Calculated properties

HSE06 hybrid DFT predicts that the BaPd2Sn2(100) surface in P4/nmm (9.5 Å slab) has a computed band gap Eg of 0.00 eV. DFT (PBEsol) predicts that the B2CS(110) surface in I-42d (8.8 Å slab) has a computed Eg^dir of 1.273 eV. PET-OMat-S (machine-learned potential) gives Mn4Ru4Rh4SiGe3 in P-43m a modulus of rigidity (Hill average) of 89.76 GPa, an E_VRH of 236.2 GPa, a Γ-point frequency of the computational cell's topmost phonon branch of 305.2 cm-1, an alloy formation enthalpy from the F-43m parent compounds MnRuRhGe and MnRuRhSi of 0.017 meV per atom, a Hill-averaged Poisson ratio of 0.316 and a polycrystalline longitudinal sound velocity of 5.842 km/s. r2SCAN meta-GGA predicts that Gd substituting for Y in YTaN2 in P63/mmc (1 in 8) has a density of states N(E) averaged over approximately EF ± 0.4 eV of 0.039 states/eV per atom, a spin polarization near EF of 7.00 %, a net μ_spin per cell of 7.022 μB and a largest single-site spin moment (m_max) of 6.906 μB. r2SCAN meta-GGA gives Cu3Ge in I4/mmm a density of states N(E) averaged over approximately EF ± 0.2 eV of 0.245 states/eV per atom and an average Fermi velocity of 8.948 10⁵ m/s. r2SCAN meta-GGA predicts that the (311) surface of Pt3Al in Pm-3m (4.7 Å film) has an average nearest-neighbor distance of 2.441 Å, a film thickness t from the outermost nuclear positions of 3.018 Å and a minimum interatomic distance of 2.377 Å. MACE-MPA-0 (machine-learned potential) gives Mn6Fe6CoNi2 in Cm a bulk modulus B of 128 GPa. r2SCAN meta-GGA predicts that Mn8Si in I4/mmm has a volume per atom of 10.6 Å3/atom. HSE06 hybrid DFT gives the Cs2SnCl2I2(100) surface in I4/mmm (5.5 Å slab) an average nearest-neighbor distance of 3.034 Å, a film thickness t from the outermost nuclear positions of 3.197 Å and a minimum interatomic distance of 2.570 Å. optB86b-vdW gives substitutional copper in epsilon-Fe (sublattice concentration 1/36) (remark: doubtful: the cells may be in different spin or electronic states, so their differences needn't come from the stated change) a net μ_spin per cell of 0.088 μB. rMS-RPBEl predicts that a neutral vacant bismuth site in Mg2GaBiO6 in R3 (40 atoms per supercell, pure elements as reference) (remark: doubtful: it includes the strain energy of another functional's geometry) has a formation enthalpy of 7.92 eV. r2SCAN meta-GGA predicts that the Pt4NiCu4(001) surface in I4/mmm (7.3 Å slab) has a workfunction of 5.11 eV. r2SCAN meta-GGA predicts that the MgNiIn(100) surface in Pnma (8.5 Å slab) has a density of states N(E) averaged over approximately EF ± 0.2 eV of 0.712 states/eV per atom. r2SCAN meta-GGA gives the Ni2Ga2Al(11-20) surface in P-3m1 (4.0 Å slab) a surface energy of 1.60 J/m². PET-OMat-S (machine-learned potential) gives Y6CuSe3S2 in C2/m a bulk modulus B of 71 GPa. r2SCAN meta-GGA predicts that NiAl12 in Im-3 has a unit cell dimension a of 7.445 Å. PET-MAD-S 1.6 (machine-learned potential) predicts that ZrV3C4 in R-3m has a volume per atom of 10.0 Å3/atom. HSE06 hybrid DFT predicts that Ca substituting for Pb in UPbO4 in Pbcm (1 in 4) has a computed width of the largest electronic gap close to EF of 3.259 eV and a computed E_gap (HOMO-LUMO) of 3.259 eV. r2SCAN+rVV10 gives a neutral rubidium self-interstitial in Rb2MgMnF6 in P4/mmm (30-site supercell) (remark: not the ground state) a net μ_spin per cell of 14 μB and a largest single-site spin moment (m_max) of 4.369 μB. r2SCAN+D3(BJ) predicts that orthorhombic CuGeO3 (remark: not the ground state) has a unit cell dimension a of 8.249 Å, a lattice parameter b of 2.937 Å and a lattice parameter c of 4.844 Å. When it is measured, a = 8.5, b = 2.93, c = 4.8 Å (diffraction, on the paper's own axes). PET-OMAD-S+D3(BJ) (machine-learned potential) predicts that Cu3VSSe3 in R3m has a c44 of 27.80 GPa, a Hill-averaged Poisson ratio of 0.282, a polycrystalline longitudinal sound velocity of 3.793 km/s, a S-wave velocity of the polycrystalline material of 2.091 km/s and a Debye temperature ΘD from the average sound velocity of 259.5 K. PBEsol+DMFT gives TiCu5 in F-43m a long-time d-shell moment in the paramagnet (maximum over sites) of 0.239 μB and a largest instantaneous d-electron local moment of 1.694 μB. PET-OMat-S+D3(BJ) (machine-learned potential) gives a neutral vacant selenium site (site 2 of 2) in ZrSSe in Pmn21 (24 atoms per supercell, pure elements as reference) a formation enthalpy of 3.26 eV. r2SCAN meta-GGA gives K2Cd2STeSe in Cm a modulus of rigidity (Hill average) of 9.02 GPa, an E_VRH of 23.65 GPa, an alloy formation enthalpy from the C2/m parent compounds K2Cd2STe2 and K2Cd2SSe2 of 6.062 meV per atom, a Hill-averaged Poisson ratio of 0.311, a polycrystalline longitudinal sound velocity of 2.850 km/s and a S-wave velocity of the polycrystalline material of 1.492 km/s.